Simulation summary

formula & space group & case & method & remark & result & experiment \\
\hline
In$_{6}$PAs$_{2}$Sb$_{3}$ & Cm & biaxially strained by -0.5% in the (100) plane & PBE & - & density of states within about 0.4 eV of the Fermi energy 0.418 states/eV per atom; strain energy E$_{s}$ 0.485 meV per atom; mean in-plane stress σ$_{∥}$ (positive = tensile) -0.310 GPa & - \\
In$_{3}$B$_{5}$N$_{8}$ & P3m1 & - & LDA & - & density of states within about 0.4 eV of the Fermi energy 0.251 states/eV per atom & - \\
ScCdSi & P-6m2 & - & PBEsol & - & density of states within about 0.4 eV of the Fermi energy 0.456 states/eV per atom & - \\
ordered Hf$_{0.5}$Zr$_{0.5}$NbO$_{4}$ & Pmm2 & (001) biaxial strain, ε$_{∥}$ = +2.25%, ε$_{⊥}$ = 0 & PBE & doubtful: the average over energy may be far from the value at the Fermi level itself, and can even change the other way & density of states within about 0.4 eV of the Fermi energy 0.502 states/eV per atom & - \\
iron germanide (Fe$_{13}$Ge$_{3}$) & Pm$\bar{3}$m & - & PBEsol & - & density of states within about 0.4 eV of the Fermi energy 0.904 states/eV per atom; spin polarisation in the vicinity of the Fermi level -6.58 %; maximum local spin moment 2.431 μB & - \\
Nb$_{2}$CN & Pm & biaxially strained by -3% in the (100) plane & r²SCAN+D3(BJ) & - & density of states within about 0.4 eV of the Fermi energy 0.355 states/eV per atom; strain energy E$_{s}$ 37.38 meV per atom; mean in-plane stress σ$_{∥}$ (positive = tensile) -19.08 GPa & - \\
high-temperature V$_{3}$O$_{5}$ & - & biaxially strained by -3% in the (001) plane & LDA & - & density of states within about 0.4 eV of the Fermi energy 0.734 states/eV per atom; spin polarisation in the vicinity of the Fermi level 48.86 %; maximum local spin moment 1.282 μB & unstrained V3O5 (P2/c): ordered moment = 0.67 μB (for V, 1.5 K, neutron powder diffraction) \\
cobalt copper telluride (CoCuTe$_{4}$) & P2$_{1}$/c & biaxially strained by +3% in the (001) plane & PBEsol & - & density of states within about 0.4 eV of the Fermi energy 0.441 states/eV per atom; strain energy E$_{s}$ 18.27 meV per atom; mean in-plane stress σ$_{∥}$ (positive = tensile) 4.385 GPa & - \\
Zr$_{5}$SiSn$_{3}$ & P6$_{3}$/mcm & with the lattice vectors of Zr$_{5}$CuSn$_{3}$ & r²SCAN & - & density of states within about 0.4 eV of the Fermi energy 0.549 states/eV per atom & - \\
MoC & P3m1 & - & r²SCAN & - & density of states within about 0.4 eV of the Fermi energy 0.423 states/eV per atom & - \\
tantalum niobium vanadium nitride (Ta$_{2}$Nb$_{5}$VN$_{8}$) & P3m1 & external pressure of 9 GPa & r²SCAN & - & density of states within about 0.4 eV of the Fermi energy 0.327 states/eV per atom & - \\
hafnium zirconium chromium fluoride (HfZr$_{2}$CrF$_{12}$) & R$\bar{3}$m & - & PBEsol & - & density of states within about 0.4 eV of the Fermi energy 0.554 states/eV per atom; spin polarisation in the vicinity of the Fermi level -2.72 %; maximum local spin moment 3.952 μB & - \\
vanadium tungsten nitride (V$_{3}$W$_{4}$N$_{7}$) & P3m1 & -0.8% strain applied along the [0001] axis & r²SCAN & - & density of states within about 0.4 eV of the Fermi energy 0.421 states/eV per atom; strain energy E$_{s}$ 1.430 meV per atom; uniaxial stress (tension positive) -5.883 GPa & - \\
TaW$_{2}$SnSe$_{3}$S$_{5}$ & P3m1 & biaxially strained by +1.6% in the (0001) plane & vdW-DF-cx & doubtful: the result may owe much to the strain of another method's geometry & density of states within about 0.4 eV of the Fermi energy 0.316 states/eV per atom & - \\
Ga$_{4}$Al$_{2}$N$_{5}$Sb & P3m1 & - & PBE & - & density of states within about 0.4 eV of the Fermi energy 0.098 states/eV per atom & - \\
tantalum vanadium carbide (Ta$_{3}$VC$_{4}$) & C2/m & C2/m ordered phase & LDA & - & density of states within about 0.4 eV of the Fermi energy 0.396 states/eV per atom & - \\